DFT results

Formula & Symmetry & System & Functional & Result & observed \\
\hline
CuSi2P3 & Imm2 & -2% biaxial strain in the (100) plane & mBEEF & E(ε) − E(0) 10.08 meV per atom; direction-averaged in-plane stress σ$_{ip}$ (positive for tension) -4.722 GPa & - \\
orthorhombic tin monosulfide & No. 62 & -3% biaxial strain in the (001) plane & LDA & atomic volume 23 Å^3/atom & unstrained SnS (Pnma): volume 24.19 Å³/atom (diffraction) \\